Simulation summary

We ran DFT (r2SCAN) on CoB [#194] (using the PtB cell parameters) and found that its average DOS within approximately ±0.2 eV of the Fermi level is 0.647 states/eV per atom, its mean Fermi velocity ⟨v$_{F}$⟩ is 3.111 10⁵ m/s, its spin polarization near the Fermi level is -48.03 % and its maximum site-projected spin moment is 1.750 μ_B. When Hf$_{3}$ZrN [#221] is calculated with TPSS, the heat of formation is -0.76 eV/atom. When ordered Sc$_{0.25}$Ga$_{0.25}$Al$_{0.5}$N [#65] (uniaxially strained by +2.4% along [100]) is calculated with DFT-PBEsol, the V/N is 9.5 Å3/atom. When HfSSe [C2/m] is calculated with optPBE-vdW, the computed lowest direct band-gap energy E$_{dir}$ is 0.728 eV. When V$_{2}$In$_{2}$N [#166] is calculated with DFT-PBEsol (remark: doubtful: the cell may not be fully relaxed), the V/N is 15.0 Å3/atom. When Cd$_{2}$NF [#141] is calculated with PET-MAD-S 1.6 (machine-learned potential), the V/N is 14.6 Å3/atom. We ran DFT-PBEsol on Ta4WV [P4/mmm] and found that its lowest zone-center optical phonon frequency (negative if imaginary) is 50.45 cm⁻¹. We ran PET-OMat-S (machine-learned potential) on Ni$_{2}$RhAl [#123] and found that its lowest zone-center optical phonon frequency (negative if imaginary) is 164.4 cm⁻¹. We ran DFT-PBEsol on NaBiTe$_{2}$ [#166] and found that its static ε$_{r}$ is 38.8. When MgZn$_{5}$S$_{2}$Se$_{4}$ [#8] is calculated with MACE-MPA-0 (machine-learned potential) (remark: without LO-TO splitting), the top zone-centre optical mode is 320 cm⁻¹. When Hg8S6SeTe [R3m] is calculated with Stillinger-Weber (force field), the bulk modulus B is 62 GPa. When ordered Hf$_{0.75}$Zr$_{0.25}$ [#187] is calculated with hybrid DFT (HSE06), the computed E$_{gap}$ is 0.00 eV. When Ba$_{2}$ScTiO$_{6}$ [#225] is calculated with PET-OMAD-S (machine-learned potential), the bulk modulus B is 144 GPa. When W$_{2}$RuAg [#65] is calculated with hybrid DFT (HSE06), the heat of formation is 0.51 eV/atom. When Ba$_{2}$AuP [#225] is calculated with DFT (LDA), the computed lowest direct band-gap energy E$_{dir}$ is 0.773 eV. We ran DFT (LDA) on SrCaNI [R-3m] (remark: doubtful) and found that its reciprocal of the direction-averaged inverse hole effective mass is 0.580 m_e. We ran SCAN on Cu3Au-type NbIr$_{3}$ ((001) in-plane biaxial strain of +0.75%) and found that its computed E$_{gap}$ is 0.00 eV. We ran mBEEF on Ca$_{2}$SnP$_{2}$ [#36] and found that its heat of formation is -0.86 eV/atom. We ran hybrid DFT (HSE06) on NaYS2 [R-3m] and found that its computed E$_{gap}$ is 3.26 eV. In experiments on NaYS2 (R-3m), the band gap is 4.01 eV (doped, band edge in photoluminescence excitation). When SrCaMgPSb [#36] (using the SrCaMgAsSb cell parameters) is calculated with hybrid DFT (HSE06), the computed E$_{gap}$ is 1.57 eV. When ZnGaAsS [#160] ((0001) plane strained biaxially by +2.25%, remaining dimensions unchanged) is calculated with DFT-PBEsol, the strain energy per atom is 9.838 meV atom⁻¹ and the mean in-plane stress σ$_{∥}$ (positive = tensile) is 3.625 GPa. When YAuNiGe2 [I-4m2] (on the lattice of YCuNiGe2) is calculated with WC, the average DOS within approximately ±0.2 eV of the Fermi level is 0.380 states/eV per atom. We ran DFT-PBEsol on PtCoSi [#129] and found that its elastic stiffness constant C$_{33}$ is 376.2 GPa, its elastic stiffness constant C$_{44}$ is 53.02 GPa, its direction-averaged ω$_{p}$ is 3.885 eV, its basal-plane Drude plasma energy ħω_p is 3.848 eV, its intraband plasma frequency ω$_{p}$ (E ∥ c) is 3.959 eV and its direction-averaged ρλ is 10.69 10⁻¹⁶ Ω m². We ran DFT (LDA) on RbCsPb2As2 [C2/m] and found that its heat of formation is -0.36 eV/atom.